Calculated properties

zirconium(IV) sulfide in R3̄m | evGW@r²SCAN | calculated band gap Eg 2.1 eV [experiment: ZrS2 (P-3m1): band gap = 1.78 eV (single crystal, optical absorption)]
Rb₂PtS₂ in Immm | hybrid DFT (HSE06) | calculated band gap Eg 2.4 eV
tin(IV) selenide in Fd3̄m | DFT (PBEsol) | calculated band gap Eg 0.2 eV [experiment: SnSe2 (CdI2 type, P-3m1): band gap = 1.03 eV (single crystal, 77 K, indirect, forbidden transitions, phonon energy ignored, optical absorption edge)]
Zn₃CoN in P4/mmm | HSE12s | calculated band gap Eg 0.0 eV
ZnCd₂SSe₂ in P3m1 | hybrid DFT (HSE06) (remark: doubtful) | calculated band gap Eg 0.4 eV
ordered CdS₀.₂₅Te₀.₇₅ in C2/m | hybrid DFT (HSE06) | calculated band gap Eg 0.0 eV
Al₃P₂As in P4̄m2, at 4 GPa | hybrid DFT (HSE06) | calculated band gap Eg 2.0 eV
BeCl2 in I-42d | hybrid DFT (HSE06) | calculated band gap Eg 7.9 eV
Hg₇S₃SeTe₃ in R3m | r²SCAN0+SOC (remark: doubtful: the k-mesh, or the interpolation on it, may be too coarse) | calculated band gap Eg 0.4 eV
K3Au2I in P4/mmm | WC (remark: doubtful: the gap is so narrow that the bands may be crossed or inverted) | calculated band gap Eg 0.1 eV
Ir₂Cu₂Pd in C2/m | DFT (r2SCAN) | calculated band gap Eg 0.0 eV
ordered Sr₀.₇₅Ca₀.₂₅O in Pm3̄m, uniaxial [001] strain of -0.5% | mBEEF | calculated band gap Eg 4.0 eV